Computed values

BiPdPtSn (#156), 1 + 1 superlattice
functional: DFT (PBE)
near-Fermi-level density of states (DOS, window half-width ≈ 0.4 eV): 0.463 states/eV per atom

CoGeNiSi (#11), 1 + 1 superlattice
functional: DFT (PBE)
cell volume per atom: 12.8 Å³/atom

Mn2SbAs (P-6m2), 1 + 1 superlattice
functional: DFT (PBEsol)
crystallographic density D_x: 7.549 g/cm^3
average nearest-neighbor distance: 2.538 Å
lattice parameter a: 3.735 Å
unit cell dimension c: 5.581 Å
average distance d_avg from Sb to the 6 nearest atoms: 2.636 Å
average distance d_avg from As to the 6 nearest atoms: 2.505 Å

MoSSe, sheet
functional: vdW-DF-C09
formation enthalpy: -0.82 eV atom⁻¹

SnS2, sheet
functional: HSE06 hybrid DFT
ionization potential: 7.36 eV

InSScTe2, 2D sheet, two layers, turned 180°, S over a deeper Te
functional: DFT (PBE)
calculated bandgap energy: 0.23 eV

AsGa3In3P5 (#8), 1 + 1 superlattice
functional: GFN1-xTB (tight binding)
bulk elastic modulus: 69 GPa

InNaO (#123)
functional: TPSS
near-Fermi-level density of states (DOS, window half-width ≈ 0.4 eV): 0.231 states/eV per atom

Cd2Pb2SSe2Te (#6), 1 + 1 superlattice
functional: PET-OMAD-S (machine-learned potential)
G_Hill: 14.51 GPa
polycrystalline Young's modulus (Hill): 39.40 GPa
ν_H: 0.357
longitudinal wave velocity of the polycrystalline aggregate: 2.924 km s⁻¹
polycrystalline transverse sound velocity: 1.378 km s⁻¹
Debye temperature from elastic wave velocities: 155.9 K

AlPSZn (#160)
functional: DFT-LDA
electron effective mass: 0.19 m_0

CdHgTe4Zn2 (#156), 2 + 2 superlattice
functional: MACE-MPA-0 (machine-learned potential)
formation enthalpy: -0.40 eV atom⁻¹

BaEuCoAgAs2 (Pmm2), 1 + 1 superlattice
functional: MACE-MPA-0 (machine-learned potential)
formation enthalpy: -0.61 eV atom⁻¹

CrFeTe2 (#51), 1 + 1 superlattice
functional: r2SCAN meta-GGA
remark: not the ground state
net magnetization: 1.56 μ_B/atom

Al2C2Cr2MoNb (#156), 2 + 2 superlattice
functional: PET-OMat-S (machine-learned potential)
cell volume per atom: 12.7 Å³/atom

MgCdS2 (I-42d)
functional: revPBE
cell volume per atom: 25.3 Å³/atom

cadmoselite (cadmium selenide)
functional: DFT-LDA
cell volume per atom: 27.3 Å³/atom
lab value: volume 28.05 Å³/atom (diffraction)

hafnium diselenide, 2D sheet, two layers, turned 180°, Se over Se
functional: DFT-LDA
CBM depth below vacuum: 5.91 eV

GeMgN4SiSn (#6), 2 + 2 superlattice
functional: DFT (PBEsol)
cell volume per atom: 12.6 Å³/atom

tetragonal barium titanate
functional: MACE-MPA-0 (machine-learned potential)
cell volume per atom: 13.4 Å³/atom
lab value: volume 12.85 Å³/atom (diffraction)

CeLaSSeTa2 (#99), 1 + 1 superlattice
functional: DFT (PBE)
near-Fermi-level density of states (DOS, window half-width ≈ 0.4 eV): 1.497 states/eV per atom
highest zone-center phonon frequency of the computed cell: 261.3 1/cm

Bi2Ni3Sn2 (#8)
functional: DFT (PBEsol)
average distance d_avg from Bi to the 5 nearest atoms: 2.732 Å

NbWSe2S2 (P3m1), 2 + 2 superlattice
functional: r2SCAN meta-GGA
remark: doubtful
near-Fermi-level density of states (DOS, window half-width ≈ 0.4 eV): 0.368 states/eV per atom

NiSiV6 (#115), 2 + 2 superlattice
functional: DFT (PBEsol)
cell volume per atom: 12.5 Å³/atom

Nb2S3Te (#156)
functional: rev-vdW-DF2
remark: doubtful
near-Fermi-level density of states (DOS, window half-width ≈ 0.4 eV): 0.759 states/eV per atom